Computed values

KY(SO4)2 (C2) / r²SCAN / enthalpy of formation: -2.26 eV atom⁻¹
proustite Ag3AsS3 / GGA-PBE / enthalpy of formation: -0.11 eV atom⁻¹ [observed: formation enthalpy = -111 kJ/mol, or -0.165 eV per atom (by high-temperature calorimetry)]
VTcF6 (R-3) / r2SCAN+U / enthalpy of formation: -2.73 eV atom⁻¹
KAgS (P4/nmm) / r²SCAN / enthalpy of formation: -0.77 eV atom⁻¹
NaV2O3 (Cmc2_1) / r2SCAN+U / enthalpy of formation: -2.23 eV atom⁻¹
RaBiO3 (Pm-3m) / r²SCAN / enthalpy of formation: -1.93 eV atom⁻¹
Th2Mn3C2As2 (I4/mmm) / r²SCAN / enthalpy of formation: -0.63 eV atom⁻¹
NbI3Br (C2) / r2SCAN+rVV10 / enthalpy of formation: -0.70 eV atom⁻¹
Li5Pd6In5 (Pmmm), ISPIN = 1 / r2SCAN+rVV10 / enthalpy of formation: -0.52 eV atom⁻¹
LuOsIrB2 (C2/c) / r²SCAN / enthalpy of formation: -0.66 eV atom⁻¹
BaNb2O6 (Amm2) / r²SCAN / enthalpy of formation: -3.06 eV atom⁻¹
NaLaNiWO6 (P2_1) / r²SCAN / enthalpy of formation: -2.53 eV atom⁻¹
KAgPO4 (C2/c) / r²SCAN / enthalpy of formation: -1.75 eV atom⁻¹
ThTl3 (Pm-3m) / r²SCAN / enthalpy of formation: -0.24 eV atom⁻¹
Th4Ni3Ir (Pm), no spin / r²SCAN / enthalpy of formation: -0.56 eV atom⁻¹
NbFe4Al5 (Cmmm) / r²SCAN / enthalpy of formation: -0.25 eV atom⁻¹
KZnBi (P4/nmm) / r2SCAN+rVV10 / enthalpy of formation: -0.34 eV atom⁻¹
P4S16 (P-1) / r2SCAN+D3 / enthalpy of formation: -0.11 eV atom⁻¹
NaDySe2 (R-3m) / r2SCAN+rVV10 / enthalpy of formation: -2.00 eV atom⁻¹
H3PO2 (Cmc2_1) / r2SCAN+D4 / enthalpy of formation: -1.00 eV atom⁻¹ [observed: H3PO2 (phase not stated): formation enthalpy = -140 kcal/mol, or -1.01 eV/atom]
Mn3O4 (C2/c) / r2SCAN+U / enthalpy of formation: -1.94 eV atom⁻¹ [observed: Mn3O4 (I41/amd): formation enthalpy = -1387 kJ/mol (298 K)]
spinel Co2TiO4 (Fd-3m) / r2SCAN+U+rVV10 / enthalpy of formation: -2.11 eV atom⁻¹ [observed: formation enthalpy = -1447 kJ/mol, or -2.1428 eV/atom (298 K)]
TmPdGe (Imm2) / GGA-PBE / enthalpy of formation: -0.98 eV atom⁻¹
NaLiSiF6 (P312) / HSE / enthalpy of formation: -3.27 eV atom⁻¹
rock-salt TiO / GGA-PBE / enthalpy of formation: -2.27 eV atom⁻¹ [observed: formation enthalpy = -519.7 kJ/mol (cubic, 298 K)]
CsZnP (P6_3/mmc) / r2SCAN+rVV10 / enthalpy of formation: -0.55 eV atom⁻¹
Yb2FeP2 (P63/mmc) / r²SCAN / enthalpy of formation: -1.10 eV atom⁻¹
LuAuSi (P-6m2) / r²SCAN / enthalpy of formation: -0.82 eV atom⁻¹
In2ZrBr6 (Fm-3m) / HSEsol / enthalpy of formation: -1.19 eV atom⁻¹
SiBrF3 (R3m) / rev-vdW-DF2 / enthalpy of formation: -2.55 eV atom⁻¹
PdICl (P-1) / r2SCAN+rVV10 / enthalpy of formation: -0.46 eV atom⁻¹
K3Sc3Zr2O10 (Cmcm) / r2SCAN+rVV10 / enthalpy of formation: -3.32 eV atom⁻¹